When orthorhombic K$_2$Li$_2$SiSe$_4$ [#21] is calculated with DFT-r2SCAN, the highest zone-centre vibrational wavenumber excluding the longitudinal-optical (LO) shift is 463 cm⁻¹, the Raman shift of the most intense peak is 216 cm⁻¹, the differential Raman cross-section per unit volume of the most intense peak above 50 cm⁻¹ is 487.7 10⁻⁹ per cm and steradian, the combined scattering efficiency of all Raman peaks above 50 cm⁻¹ (longitudinal optical phonons omitted) is 963.0 10⁻⁹ per cm and steradian and the integrated intensity of the strongest Raman peak relative to the total above 50 cm⁻¹ (LO modes excluded) is 51 %.
We ran r2SCAN+rVV10 on MgCdSi2As4 [Pc] and found that its static dielectric constant κ is 11.9.
When orthorhombic cesium arsenate (Cs$_3$AsO$_4$) [#44] is calculated with DFT-r2SCAN, the cell volume per atom is 24.0 Å^3/atom. Measurements on Cs3AsO4 (Pnma) find a volume of 23.30 Å³/atom (diffraction).
When orthorhombic Bi(NH$_2$)S [#71] is calculated with derived from G0W0 from r2SCAN (with r2SCAN's spin-orbit coupling added), the calculated absolute difference between the G0W0+SOC band gap and 0.95 eV is 0.24 eV.
We ran DFT-r2SCAN on Li2SiB2O6 [Fdd2] and found that its magnetic moment is 0.00 μ_B/atom.
When Ba2BiSb2 [Immm] (wavelength: 1550, thickness: 10) is calculated with PBEsol, from the optical spectrum, the plasma frequency ω$_p$ of the free electrons is 3.59 eV.
When orthorhombic ZnAl$_2$ [#62] (compare: mixture) is calculated with PBEsol against the same mixture, the PBEsol energy relative to the mixture of competing phases is 30 meV atom⁻¹.
We ran r2SCAN+rVV10 on tetragonal tellurium tetraiodide (TeI$_4$) [#139] and found that its magnetic moment is 0.00 μ_B/atom.
When PdCu4Al2 [C2/m] is calculated with DFT-r2SCAN, the width of the photon-energy range with indefinite permittivity is 0.00 eV, the chroma is 25, the CIELAB L* is 82, the a* is 16, the colour coordinate b* is 19 and the lowest principal plasma energy is 6.08 eV.
When orthorhombic RhTe$_3$ [#58] is calculated with r2SCAN+D4, the cell volume per atom is 25.8 Å^3/atom.
We ran DD-RSH-CAM with spin-orbit coupling on Ruddlesden-Popper Ba2PbO4 [I4/mmm] and found that its calculated smallest vertical gap relative to the band gap E$_g$, both from DD-RSH-CAM is 0.84 eV.
When rock-salt ZnO [Fm-3m] (carriers: electrons) is calculated with PBEsol, with HSE06's band energies, the μ$_e$ (best axis, full e–ph matrix elements) is 410 cm2/V·s, the product of the electron mobility and the 3/2 power of the relative DOS effective mass is 45 cm2/V·s, the electron transport relaxation time τ$_e$ is 55 fs, the absolute value of the Seebeck coefficient S at n = 10¹⁸ cm⁻³ (n-type, same model) is 260 uV/K, the percentage of n-type resistivity due to acoustic-phonon scattering, rounded to the nearest 5% is 0.0 % and the m*$_{DOS}$ (electrons, HSE06 bands) is 0.23 m_0.
We ran G0W0 from r2SCAN (with r2SCAN's spin-orbit coupling added) on monoclinic BaSeS [#9] and found that its calculated minimum direct band gap (G0W0+SOC) is 2.80 eV and its calculated G₀W₀+SOC gap difference E$_g$(direct) − E$_g$(fundamental) is 0.05 eV.
When CdGa3Sb4 [P-43m] is calculated with DFT-r2SCAN, the magnetic moment is 0.00 μ_B/atom.
We ran DFT-r2SCAN on orthorhombic Na$_2$SiN$_2$ [#72] and found that its static dielectric constant κ is 10.2.
We ran PBEsol against the same mixture on cubic LiRuIn$_2$ [#225] (compare: mixture) and found that its PBEsol energy relative to the mixture of competing phases is 45 meV atom⁻¹.